Benchmark for KAl2Br7 (P21/c)

Volume
- calculated, r2SCAN+rVV10: 33.13 Å³/atom
- lab: 34.86 Å³/atom (diffraction)